Calculated properties

We ran PBEsol on rock-salt lead monotelluride (remark: of the electrons alone, at long wavelengths) and found that its refractive index n is 5.51 and its birefringence δ is 0.000. Experiment gives it a refractive index of 5.5 (infrared, over 3.5-40 um).

We ran revPBE+D3 on PbFe12O19 in P63/mmc (remark: D3 may have made this false) and found that its net magnetic moment μ is 0.62 μB per atom. When it is measured, the saturation moment per atom is 0.581 μB (M-type hexagonal ferrite (magnetoplumbite), 0 K).

When BaAg₂SnS₄ in I222 is calculated with r²SCAN0, the calculated direct band gap is 3.03 eV.

We ran revTPSS on cubic Laves phase LaRh₂ and found that its atomic volume is 18.3 Å3/atom. In the lab, LaRh2 (Fd-3m) shows a volume of 18.49 Å³/atom (diffraction).